Calculated properties

Q: What does r²SCAN give for Sn2PbSi5 (P-42m)?
A: The ΔHf is 0.22 eV/atom.

Task: estimate the GGA-PBE result for monoclinic HfSnGeSi3N8 (Pm).
Answer: calculated min. direct gap 1.992 eV

Q: What does GGA-PBE give for tetragonal Ge3ZrO8 (P-4m2)?
A: The calculated energy gap is 1.21 eV.

Task: estimate the GGA-PBE result for Ga2Al2PAs3 (Cm) (+2% uniaxial strain along [100], other dimensions held).
Answer: hole eff. mass (directional harmonic avg.) 0.188 m₀

Q: What does PET-OMat-S (machine-learned potential) give for Cd3SSe2 (I4/mmm)?
A: The ΔHf is -0.48 eV/atom.

Q: What does WC give for 3R-LaCuO2?
A: The calculated min. direct gap is 2.462 eV.

Q: What does revTPSS give for hexagonal Mg3BiPAs2 (P-6m2) (remark: doubtful: it includes the strain energy of another functional's geometry)?
A: The ΔHf is -0.18 eV/atom.

Task: estimate the GGA-PBEsol result for monoclinic ordered Si0.5Ge0.125Sn0.375 (Cm) (-1% uniaxial strain parallel to [100]).
Answer: average volume per atom 25.2 Å3/atom

Q: What does r²SCAN give for tetragonal Sr2IrVO6 (I4/m) (+1% equibiaxial strain in (110))?
A: The strain energy is 2.290 meV per atom and the ⟨σ∥⟩ (tension positive) is 3.298 GPa.

Q: What does GGA-PBEsol give for zinc blende BP (F-43m) (remark: without LO-TO splitting)?
A: The highest phonon wavenumber at q = 0 (without LO–TO splitting) is 810 cm⁻¹.
In the lab, it shows a highest zone-centre phonon of 794 cm⁻¹ (zinc blende, 300 K, Raman scattering).

Task: estimate the GGA-PBEsol result for Ni2CuSn (F-43m).
Answer: average volume per atom 13.0 Å3/atom
Experiment gives Ni2CuSn (Fm-3m) a volume of 13.05 Å³/atom (diffraction).

Task: estimate the r²SCAN result for monoclinic SnWO5 (Pm) (+1.2% uniaxial strain parallel to [001]) (remark: doubtful).
Answer: CBM effective mass 0.45 m₀

Q: What does GGA-PBE give for tetragonal La2Sc2SnSi (I4mm)?
A: The average volume per atom is 27.8 Å3/atom.

Q: What does MACE-MPA-0 (machine-learned potential) give for cubic PdTe2 (Pa-3) (at 2 gigapascals)?
A: The softest optical mode frequency at q = 0 (negative if unstable) is 41.57 cm⁻¹.

Task: estimate the LAK result for trigonal In3PAsSb (P3m1).
Answer: ΔHf -0.37 eV/atom

Q: What does SevenNet-l3i5+D3(BJ) (machine-learned potential) give for monoclinic W3MoSe6Te2 (Pm)?
A: The polycrystalline shear modulus in the Voigt-Reuss-Hill approximation is 18.24 GPa, the Young's modulus E in the Hill approximation is 48.91 GPa and the Poisson's ratio νH in the Hill approximation is 0.341.